[r2SCAN] Sn4HfSc [#38]: volume per atom = 23.1 Å³/atom
[r2SCAN+rVV10] C18N2S2Br2F10 [#14]: volume per atom = 13.6 Å³/atom [measured: volume 14.10 Å³/atom (110 K, diffraction)]
[r2SCAN] Co2Mn [#164]: volume per atom = 11.8 Å³/atom
[r2SCAN] Ba2Sr3Ga2 [C2/m]: volume per atom = 43.2 Å³/atom
[r2SCAN+rVV10] Na2PbHfTe4 [P2/m]: volume per atom = 30.7 Å³/atom
[r2SCAN] AlGaSr3 [#59]: volume per atom = 37.7 Å³/atom
[r2SCAN] Cs2LiCrC6N6 [#14]: volume per atom = 19.1 Å³/atom [measured: volume 19.45 Å³/atom (diffraction)]
[r2SCAN] CrNi2Rh [P4/mmm]: volume per atom = 11.9 Å³/atom
[r2SCAN+rVV10] Y6Sb2As3Te [#12]: volume per atom = 26.8 Å³/atom
[r2SCAN] Zn3MgSr2Ge4 [#115]: volume per atom = 20.9 Å³/atom
[r2SCAN] LaPd6Sn4 [P-6m2]: volume per atom = 19.5 Å³/atom
[r2SCAN] Er2Co12P7 [P-6]: volume per atom = 11.7 Å³/atom
[r2SCAN+rVV10] AlMgLa2Se5 [#36]: volume per atom = 24.5 Å³/atom
[r2SCAN] LiTaIr2 [Fm-3m]: volume per atom = 14.3 Å³/atom
[r2SCAN] PuH2CP2O6 [#12]: volume per atom = 11.7 Å³/atom [measured: volume 12.05 Å³/atom (100 K, diffraction)]
[r2SCAN+rVV10] HgGeF3 [P-1]: volume per atom = 18.6 Å³/atom